Simulation summary

When Nd2NiO4 (P42/ncm) is measured, the ordered moment is 3.2 μB (for Nd, at 1.5 K, by neutron diffraction, on a polycrystal). HSE06 hybrid DFT gives tetragonal Nd2NiO4 (#139) (remark: doubtful: the run may have ended in a false, metastable or unconverged electronic or spin state) a largest spin moment on one atom of 2.810 μB.
As measured, AlSb (zincblende, F-43m) has a bulk modulus of 57 GPa (EDXD). PW91 predicts that wurtzite AlSb (P63mc) has a bulk modulus of 49 GPa.
DFT (PBEsol) predicts that cubic ordered BaHf0.5Zr0.5O3 (#225) ((001) in-plane biaxial strain of -1%) has an energy relative to the unstrained cell of 3.759 meV/atom and a mean in-plane stress, positive in tension of -3.982 GPa.
PET-OMat-S (machine-learned potential) gives hexagonal ordered KHg0.5Zn0.5As (#187) a lowest optical phonon at the zone centre (negative if imaginary) of 28.75 cm⁻¹.
PET-OMat-S (machine-learned potential) gives monoclinic Hf5ZrN6 (#10) ((001) in-plane biaxial strain of +1%) an energy relative to the unstrained cell of 2.878 meV/atom and a mean in-plane stress, positive in tension of 3.915 GPa.
r2SCAN+D3(BJ) predicts that tetragonal CdSnO2 (#99) (at p = 0.5 GPa) has a lowest optical phonon at the zone centre (negative if imaginary) of 115.4 cm⁻¹.
As measured, AgHgAsS3 (Cc) has a = 6.643, c = 7.732 Å (X-ray diffraction, on the paper's own axes). As measured, unstrained AgHgAsS3 (laffittite, Cc) has a density of 6.11 g/cm³. r2SCAN meta-GGA predicts that laffittite (AgHgAsS3) ((001) in-plane biaxial strain of -4.5%) has a lattice constant a of 6.397 Å, a lattice constant b of 10.83 Å, a lattice constant c of 8.136 Å, a density of 6.047 g/cm³, a mean distance to the nearest neighbour of 2.318 Å and a shortest distance from S to its first shell of neighbours of 2.240 Å.
Experimentally, Fe (Fm-3m) has an ordered moment of 0.7 μB (γ, for Fe, neutron diffraction). DFT (PBEsol) gives fcc Fe (Fm-3m) (remark: not the ground state) a largest spin moment on one atom of 0.454 μB.
HSE06 hybrid DFT gives trigonal ordered CdS0.5Te0.5 (#156) ((0001) in-plane biaxial strain of +0.75%) a theoretical band gap of 0.71 eV.
r2SCAN meta-GGA predicts that orthorhombic ordered Sc0.5In0.5N (#31) (uniaxially strained by +2.4% along [001]) has an electron effective mass of 0.34 m_e.
revPBE gives a sheet of HfZrS2Se2 an ionization potential of 5.76 eV.
vdW-DF-C09 predicts that monoclinic AlGaHfMoO8 (#8) ((010) in-plane biaxial strain of +2.4%) has an energy relative to the unstrained cell of 13.52 meV/atom and a mean in-plane stress, positive in tension of 6.892 GPa.
DFT (PBE) predicts that LaFePtSi2 (I-4m2) has a lattice constant a of 4.088 Å, a lattice constant c of 10.31 Å, a density of 8.596 g/cm³ and a mean distance to the nearest neighbour of 2.557 Å.
SevenNet-l3i5 (machine-learned potential) predicts that triclinic ordered Ge0.5Sn0.5Si2N4 (#1) (uniaxially strained by -1.2% along [100]) has an energy relative to the unstrained cell of 1.769 meV/atom and a uniaxial stress, positive in tension of -4.297 GPa.
r2SCAN+rVV10 gives cubic PbGe (#216) (uniaxially strained by -1.6% along [111]) a volume of 31.5 Å³/atom.
PET-OMat-S (machine-learned potential) predicts that trigonal NbW3CrN5 (#156) (remark: without LO-TO splitting) has a highest zone-center phonon of 633 cm-1.